Computed values

formula & symmetry & case & theory & remark & result & experimental value \\
\hline
manganese diboride (MnB2) & #191 & -3.6% isotropic strain within the (11-20) plane & MACE-MPA-0 (machine-learned potential) & not the ground state & average volume per atom 6.8 Å³ per atom & unstrained MnB2 (P6/mmm): volume 7.93 Å³/atom (diffraction) \\
rock-salt calcium monosulfide & - & - & GW (G₀W₀@LDA) & - & calculated min. direct gap 5.116 eV & smallest direct gap 5.34 eV \\